Zr3Sn2 (P4/mbm), tin-119 Mössbauer spectra by r2SCAN meta-GGA => Sn IS vs. CaSnO3 or SnO2 1.71 mm/s, tin quadrupole splitting Δ -0.82 mm/s, Vzz(Sn) 9.16 ×10²¹ V/m², (Vxx − Vyy)/Vzz at the Sn site 0.70
Ni2RhGe (P4/mmm) by r2SCAN meta-GGA => ρλ along the worst axis 18.6 ×10⁻¹⁶ Ω m², spin polarization P of the electric current 4 %
K2AgCuF6 (Fm-3m) by r²SCAN+U => minimum copper–fluorine bond distance d_min 1.93 Å, minimum silver–fluorine bond distance d_min 2.26 Å, minimum potassium–fluorine bond distance d_min 2.96 Å
KPb2Br5 (I4/mcm) by HSE06 hybrid DFT => calculated Eg^dir 3.84 eV, calculated band gap including spin-orbit coupling 3.18 eV, calculated direct gap Eg,dir with spin-orbit coupling included 3.24 eV; vs experiment: KPb2Br5 (monoclinic, P21/c): band gap 4.12 eV, optical gap 3.46 eV (optical absorption edge)
Ca2MnF6 (P42/mnm) by r²SCAN+U shifted to the HSE06 gap => static index of refraction (electronic only) 1.44, high-frequency dielectric constant 2.07, refractive index at 589 nm 1.45, double refraction at long wavelengths 0.024, birefringence at a wavelength of 589 nm 0.025, Abbe's number 87
Mg2SnF6 (P-31m) by r2SCAN meta-GGA => electron effective mass m* 0.78 mₑ
SrPt2Zn (R-3m) by r2SCAN meta-GGA => avg. Bader charge (Sr) 1.38 e, avg. Bader charge (Pt) -0.89 e, avg. Bader charge (Zn) 0.40 e
Ca4PS2Cl (I4/mmm) by r²SCAN shifted to the HSE06 gap => calculated excess of the optical onset over the energy gap 0.07 eV, threshold energy for direct absorption of 10 per micrometer 3.03 eV, direct absorption coefficient at 589 nm 0.00 per μm, ideal PCE at 0.5 μm absorber thickness (direct transitions only) 13.6 %
CaV2O4 (R3m) by r²SCAN+U => C11 201 GPa, C12 116 GPa, C13 113 GPa, C33 272 GPa, C44 45.4 GPa, C14 12.2 GPa
Cu6OF11 (P1) by r2SCAN meta-GGA => mean Cu Bader volume 8.9 Å³, mean O Bader volume 12.6 Å³, mean F Bader volume 12.3 Å³
vanadyl hydroxide (C2/c) by r²SCAN+U+rVV10 => H quadrupolar coupling magnitude 0.192 MHz, highest-frequency H NQR line 0.145 MHz
orthorhombic hexachloroethane by r²SCAN+rVV10 => calculated Eg^dir 4.85 eV